Computed values

## TbCo4B (P6/mmm, hexagonal)
r2SCAN results
remark: 4f moments left out; the magnetic order is undecided
largest atomic moment: 1.91 μB
magnetisation: 0.70 T
size of the spin polarisation at Fermi level: 28 %
lab value: ordered moment = 7 μB (for Tb, neutron scattering), saturation moment per atom = 0.833 μB

## Ca2FePtO6 (P21/c, monoclinic)
r²SCAN+U results
largest atomic moment: 3.89 μB
magnetisation: 0.00 T
size of the spin polarisation at Fermi level: 0.00 %
lead of parallel spins over the best other order: -15 meV per magnetic atom

## Rh2Pd3 (R-3m)
r2SCAN results
remark: the magnetic order is undecided
largest atomic moment: 0.15 μB
magnetisation: 0.10 T
size of the spin polarisation at Fermi level: 6 %
lead of parallel spins over the best other order: 0.0 meV per magnetic atom

## LiNb2O5 (Cc, monoclinic)
r2SCAN results
largest atomic moment: 0.22 μB
magnetisation: 0.00 T
lead of parallel spins over the best other order: -10 meV per magnetic atom

## Ca2NiO4 (I4/mmm, tetragonal)
r2SCAN results
remark: the magnetic order is undecided
largest atomic moment: 0.05 μB
magnetisation: 0.01 T
lead of parallel spins over the best other order: 1 meV per magnetic atom

## CuV2(PO4)3 (C2)
r²SCAN+U results
largest atomic moment: 0.89 μB
magnetisation: 0.11 T
lead of parallel spins over the best other order: 3 meV per magnetic atom

## La2NiO4 (Cmce, orthorhombic)
r²SCAN+U results
largest atomic moment: 1.61 μB
magnetisation: 0.00 T
lead of parallel spins over the best other order: -120 meV per magnetic atom
lab value: ordered moment = 1.7 μB (for Ni, roughly, by neutron diffraction)

## Ni5Rh4 (I4/mmm, tetragonal)
LDA results
remark: the magnetic order is undecided
largest atomic moment: 0.46 μB
magnetisation: 0.33 T
size of the spin polarisation at Fermi level: 7 %
lead of parallel spins over the best other order: 2 meV per magnetic atom

## Fe2NiB (Pnma, orthorhombic)
r2SCAN results
largest atomic moment: 2.50 μB
magnetisation: 1.55 T
size of the spin polarisation at Fermi level: 35 %
lead of parallel spins over the best other order: 109 meV per magnetic atom

## ZnMnAl4Se8 (P-4)
r²SCAN+rVV10 results
largest atomic moment: 4.27 μB
magnetisation: 0.00 T
lead of parallel spins over the best other order: -5 meV per magnetic atom

## CoPdSn4 (P4/mmm)
r2SCAN results
remark: the magnetic order is undecided
largest atomic moment: 0.42 μB
magnetisation: 0.00 T
size of the spin polarisation at Fermi level: 0.00 %
lead of parallel spins over the best other order: -1 meV per magnetic atom

## ZnCrF5 (P-1, triclinic)
r²SCAN+U results
remark: the magnetic order is undecided
largest atomic moment: 2.40 μB
magnetisation: 0.41 T
lead of parallel spins over the best other order: 0.0 meV per magnetic atom

## Gd3CuO6 (Cmmm)
r²SCAN+U results
remark: the magnetic order is undecided
largest atomic moment: 6.86 μB
magnetisation: 0.57 T
lead of parallel spins over the best other order: -3 meV per magnetic atom

## C15 HfFe2 (Fd-3m)
r2SCAN results
largest atomic moment: 2.46 μB
magnetisation: 0.99 T
size of the spin polarisation at Fermi level: 5 %
lead of parallel spins over the best other order: 174 meV per magnetic atom
lab value: saturation moment per atom = 0.973 μB (MgCu2 type)

## Sm6OsO12 (R-3)
r2SCAN results
remark: 4f moments left out; the magnetic order is undecided
largest atomic moment: 0.91 μB
magnetisation: 0.08 T
lead of parallel spins over the best other order: 0.0 meV per magnetic atom

## Er2Ni3B6 (Cmmm, orthorhombic)
r2SCAN results
remark: 4f moments left out
largest atomic moment: 0.28 μB
magnetisation: 0.05 T
size of the spin polarisation at Fermi level: 15 %
lead of parallel spins over the best other order: 4 meV per magnetic atom

## YbFe6Ge6 (P6/mmm, hexagonal)
r2SCAN results
largest atomic moment: 2.56 μB
magnetisation: 0.00 T
size of the spin polarisation at Fermi level: 0.00 %
lead of parallel spins over the best other order: -23 meV per magnetic atom
lab value: ordered moment = 1.5 μB (for Fe, roughly, below 63 K, by neutron diffraction, on a single crystal)

## Sc4GeS2 (R-3m, rhombohedral)
r²SCAN+rVV10 results
largest atomic moment: 0.34 μB
magnetisation: 0.12 T
size of the spin polarisation at Fermi level: 2 %
lead of parallel spins over the best other order: 6 meV per magnetic atom

## MnTiSe4 (P-3m1)
r2SCAN results
remark: the magnetic order is undecided
largest atomic moment: 3.26 μB
magnetisation: 0.25 T
size of the spin polarisation at Fermi level: 32 %
lead of parallel spins over the best other order: 0.0 meV per magnetic atom

## calcite-type VBO3 (R-3c)
r²SCAN+U results
largest atomic moment: 1.61 μB
magnetisation: 0.52 T
lead of parallel spins over the best other order: 7 meV per magnetic atom
lab value: net moment = 0.362 μB/atom (from static magnetisation)

## Fe3Ni4H (I4/mmm, tetragonal)
r2SCAN results
largest atomic moment: 2.98 μB
magnetisation: 1.62 T
size of the spin polarisation at Fermi level: 45 %
lead of parallel spins over the best other order: 23 meV per magnetic atom

## cubic BaFeO3 (Pm-3m)
r2SCAN results
largest atomic moment: 3.29 μB
magnetisation: 0.76 T
size of the spin polarisation at Fermi level: 98 %
lead of parallel spins over the best other order: 14 meV per magnetic atom
lab value: saturation moment per atom = 0.7 μB (cubic perovskite, powder, in a saturating field, magnetisation)

## FePt8 (P-1, triclinic)
r2SCAN results
largest atomic moment: 3.55 μB
magnetisation: 0.50 T
size of the spin polarisation at Fermi level: 0.00 %
lead of parallel spins over the best other order: 36 meV per magnetic atom

## HoMnAl (Imma, orthorhombic)
r2SCAN results
remark: 4f moments left out
largest atomic moment: 3.76 μB
magnetisation: 0.00 T
size of the spin polarisation at Fermi level: 0.00 %
lead of parallel spins over the best other order: -60 meV per magnetic atom

## Fe2CoGe (F-43m)
r2SCAN results
largest atomic moment: 2.84 μB
magnetisation: 1.49 T
size of the spin polarisation at Fermi level: 40 %
lead of parallel spins over the best other order: 98 meV per magnetic atom
lab value: saturation moment per atom = 1.35 μB (polycrystal, 5 K, SQUID magnetometry at 5 T)

## ErCoRu (Imma, orthorhombic)
r2SCAN results
remark: 4f moments left out
largest atomic moment: 1.64 μB
magnetisation: 0.00 T
size of the spin polarisation at Fermi level: 0.00 %
lead of parallel spins over the best other order: -21 meV per magnetic atom

## Co7Al3 (C2/m, monoclinic)
r2SCAN results
largest atomic moment: 2.19 μB
magnetisation: 1.08 T
size of the spin polarisation at Fermi level: 37 %
lead of parallel spins over the best other order: 45 meV per magnetic atom

## Sc2AlTi2N3 (P63/mmc, hexagonal)
r2SCAN results
remark: the magnetic order is undecided
largest atomic moment: 0.15 μB
magnetisation: 0.07 T
size of the spin polarisation at Fermi level: 20 %
lead of parallel spins over the best other order: 3 meV per magnetic atom

## MgTi2O4 (R3m, rhombohedral)
r2SCAN results
largest atomic moment: 0.63 μB
magnetisation: 0.00 T
size of the spin polarisation at Fermi level: 0.00 %
lead of parallel spins over the best other order: -11 meV per magnetic atom

## Ni34Ti3O40 (I4/mmm)
r²SCAN+U results
largest atomic moment: 1.67 μB
magnetisation: 0.00 T
lead of parallel spins over the best other order: -101 meV per magnetic atom

## YMn2Ge2 (I4/mmm, tetragonal)
r2SCAN results
largest atomic moment: 3.54 μB
magnetisation: 0.00 T
size of the spin polarisation at Fermi level: 0.00 %
lead of parallel spins over the best other order: -52 meV per magnetic atom
lab value: ordered moment = 2.95 μB (for Mn)

## Cu6MnTaS8 (F-43m, cubic)
r2SCAN results
largest atomic moment: 2.25 μB
magnetisation: 0.00 T
lead of parallel spins over the best other order: -6 meV per magnetic atom